Calculated properties

When ordered Mg0.25Zn0.75S (space group P3m1) (-3.6% uniaxial deformation along [0001], cell otherwise fixed) is calculated with DFT-PBEsol, the calculated lowest direct bandgap is 2.394 eV. As measured, Mg0.25Zn0.75S (alloy, P63mc) has a band gap of 3.95 eV (film, 300 K, optical transmission).